First-principles data

compound; space group; case; method; remark; magnetization M [μB per atom]; experiment
MnCuB8; C2/m; -; DFT (PBEsol); -; 0.05; -
MnZnS2; Cm; +0.75% biaxial strain in the (001) plane; DFT (PBE); -; 0.00; -
Gd2Rh2CdSn3; Cmcm, No. 63; -; PBE+U; -; 0.00; -
Ag2MnSnS4; I-42m, No. 121; biaxial ε∥ = +1%, (001) plane; DFT (PBEsol); -; 0.62; -
VMoSSe3; P3m1, No. 156; constrained to the WMoSSe3 lattice; DFT (PBE); -; 0.16; -
half-Heusler MnPtSb; -; -; DFT (PBEsol); -; 1.35; saturation moment per atom 1.36 μB (polycrystal, 100 K, magnetometry)
Co2Fe3; C2/m; -; DFT (PBE); -; 2.24; -
La2TiCoS6; Fm-3m, No. 225; -; HSE06 hybrid DFT; -; 0.10; -
Pt4GeV; P-6m2, No. 187; biaxial ε∥ = +2.4%, (0001) plane; DFT (PBEsol); -; 0.22; -
Mn5Co4Ni; P4/mmm, No. 123; -; DFT (PBEsol); -; 2.06; -
NaFeSn2O6; C2/c; +0.8% biaxial strain in the (001) plane; optB88-vdW; not the ground state; 0.50; -
Ta2Cr3NbC6; Pmmm, No. 47; +1.5% [010] uniaxial strain, lateral dimensions fixed; DFT (PBEsol); -; 0.53; -
NiFe; R-3m; -; DFT-LDA; -; 1.43; Fe0.5Ni0.5 (alloy, Fm-3m): saturation moment per atom 1.56 μB (single crystal, 300 K, disordered, volume magnetization)
CaMn4O8; R-3m, No. 166; under biaxial strain of +1% in the (0001) plane, other dimensions fixed; PW91; -; 0.77; -
WTi2VO8; Pm; -; LDA+U; -; 0.17; -
Fe7Ge4; P-6m2, No. 187; -; r2SCAN meta-GGA; -; 1.49; -
ScVZn2; P4/mmm; -; DFT (PBEsol); -; 0.39; -
Mn2SnS4; Cmmm; +1.2% biaxial strain in the (001) plane; r2SCAN meta-GGA; -; 0.00; -
MnNbP2; P-3m1; at 1.5 GPa; DFT (PBE); -; 0.48; -
rutile VO2; -; -; DFT (PBEsol); -; 0.33; -
VCrCN; R3m, No. 160; under an applied pressure of 5 GPa; DFT (PBE); -; 0.41; -
AlWCo4; F-43m; -; DFT (PBEsol); -; 0.22; -
CrPCl; -; sheet, +3% uniaxial strain in its plane, at right angles to a shortest lattice vector; DFT (PBE); -; 0.67; -
LaCo3Ni2In; P6_3/mmc, No. 194; -; DFT (PBE); -; 0.61; -